DFT results

Compound; Space group; System; Theory; Remark; Result; measured
Rb₄Br₂IClF₄; Amm2; on the lattice of Cs4Br2IClF4; r2SCAN meta-GGA; -; "mean distance to the nearest neighbour 2.553 Å; mean distance from the Rb site to its 5 nearest neighbours 2.993 Å"; -
PbLa₂SnO₆; R3; -; DFT-LDA; -; elastic Debye temperature 297.0 K; -
ordered SrS₀.₅Se₀.₅; P4/mmm; -0.75% biaxial strain in the (110) plane; HSE06 hybrid DFT; -; calculated smallest direct gap 3.227 eV; -
VNbP2; P-3m1; -; HSE06 hybrid DFT; -; calculated band gap 0.00 eV; -
Cu₂HgBr₂ClI; P1; -; HSE06 hybrid DFT; -; formation energy -0.58 eV/atom; -
ordered Rb₀.₅Na₀.₅GeH₃; Pm; -; TASK; -; mean electron effective mass 0.68 m_e; -
inverse perovskite Sc₃InN; -; -3.6% uniaxial strain along [110], other dimensions held; PET-OMat-S (machine-learned potential); without LO-TO splitting; highest zone-center phonon frequency 517 cm-1; -
VRh; Pm-3m; -; MACE-MPA-0 (machine-learned potential); -; volume 14.1 Å³/atom; VRh (P4/mmm): volume 13.58 Å³/atom (diffraction)
AgZn₂InSe₄; I4̄2m; -; SevenNet-0 (machine-learned potential); -; "shear modulus (Hill average) 14.06 GPa; Young's modulus (Hill average) 38.42 GPa; elastic constant C11 59.98 GPa; elastic constant C12 42.11 GPa; elastic constant C13 41.92 GPa; elastic constant C33 60.40 GPa"; -
L12 HfPt3; Pm-3m; -; r2SCAN+D3(BJ)-ATM+SOC; -; density of states within about 0.2 eV of the Fermi level 0.051 states/eV per atom; -
NbAuAl; P-6m2; -; PBEsol+DMFT; -; "largest lasting moment of a d shell in the paramagnet 0.212 μB; largest instantaneous moment of a d shell 1.796 μB; mass enhancement of the quasiparticles 1.174"; -
Ti3RuAl3Sn2; P-62m; -; HISS; -; calculated band gap 0.00 eV; -
BaLaAg2Sn2; P-3m1; -; DFT (PBEsol); -; "resistivity times mean free path, ρλ (in the basal plane) 28.32 10⁻¹⁶ Ω m²; resistivity times mean free path, ρλ (along c) 53.12 10⁻¹⁶ Ω m²; Poisson's ratio (Hill average) 0.257; longitudinal speed of sound in a polycrystal 3.504 km/s; transverse speed of sound in a polycrystal 2.004 km/s; elastic Debye temperature 218.0 K"; -
Ti₄PtLi; P4/mmm; -; PET-OMat-S (machine-learned potential); -; "shear modulus (Hill average) 29.39 GPa; Young's modulus (Hill average) 76.49 GPa; elastic constant C11 101.2 GPa; elastic constant C12 47.40 GPa; elastic constant C13 56.78 GPa; elastic constant C33 65.58 GPa"; -
BeZnTe2; Cm; -; GLLB-SC; -; mean electron effective mass 0.41 m_e; -
InGa2BSb4; Pm; -; WC; -; calculated band gap 0.00 eV; -
CsAuCaTe₂; Cmme; -; SevenNet-0 (machine-learned potential); -; formation energy -1.06 eV/atom; -
AgLa2Y; P4/mmm; -; HSE06 hybrid DFT; -; formation energy -0.01 eV/atom; -
K₂SbO₃F; I4mm; -; SevenNet-0 (machine-learned potential); -; "elastic constant C44 21.94 GPa; Poisson's ratio (Hill average) 0.260; longitudinal speed of sound in a polycrystal 5.364 km/s; transverse speed of sound in a polycrystal 3.053 km/s; elastic Debye temperature 402.7 K"; -
CaMgAsCl; R3̄m; at 1.5 GPa; HSE06+D3; -; volume 23.5 Å³/atom; -
Ca₂AuCu₃; Cm; -; DFT (PBEsol); -; phonon-limited resistivity at 300 K 8.9 μΩ cm; -
LaZnPO; R3̄m; -4.5% uniaxial strain along [11-20], other dimensions held; DFT (PBEsol); -; lowest optical phonon at the zone centre (negative if imaginary) 70.44 cm⁻¹; -
RhAg₄; I4/m; +1.2% uniaxial strain along [001]; HSE06 hybrid DFT; -; calculated band gap 0.00 eV; -
MgHg2Zn3S6; P3m1; at 1 GPa; r2SCAN meta-GGA; -; volume 21.8 Å³/atom; -